Computed values

Fe₆Pt₅Ni in No. 71, -1% biaxial strain in the (100) plane by SevenNet-0 (machine-learned potential) -> strain energy per atom 1.397 meV per atom, mean biaxial stress (tension positive) -1.699 GPa
La2NAs in P4/mmm by MACE-MPA-0 (machine-learned potential) -> modulus of rigidity (Hill average) 48.66 GPa, Hill Young's modulus EH 120.3 GPa, single-crystal elastic constant C11 140.0 GPa, single-crystal elastic constant C12 54.37 GPa, single-crystal elastic constant C13 33.54 GPa, single-crystal elastic constant C33 160.8 GPa
Co in Fm-3m, -3% uniaxial strain along [001] by PBEsol+SOC -> electronic density of states near the Fermi level (within about 0.2 eV) 1.164 states/eV per atom, largest single-site spin moment (m_max) 1.620 μB, maximum on-site orbital magnetic moment (absolute value) 0.066 μB; vs measured: Co (cubic close-packed (fcc), nanocrystalline, Fm-3m): ordered moment = 1.8 μB (film, 21.6 nm, for Co, 300 K, SQUID magnetometry)
Cr₄Zn₂CP in No. 164 by BLYP -> calculated E_gap 0.0 eV